Simulation summary

Calculations on zinc-blende boron arsenide with GFN1-xTB (tight binding) yield a volume of 13.1 Å³ per atom. In the lab, it shows a volume of 13.63 Å³/atom (diffraction).
Calculations on ordered W$_{0.875}$Mo$_{0.125}$ in No. 115 with r2SCAN meta-GGA yield a volume of 16.1 Å³ per atom.
With r2SCAN meta-GGA, we obtain for TiMoAlC in No. 186 a volume of 13.4 Å³ per atom.
Calculations on ordered Sc$_{0.5}$Al$_{0.5}$N in No. 156 with PET-OMAD-S (machine-learned potential) yield a volume of 12.3 Å³ per atom.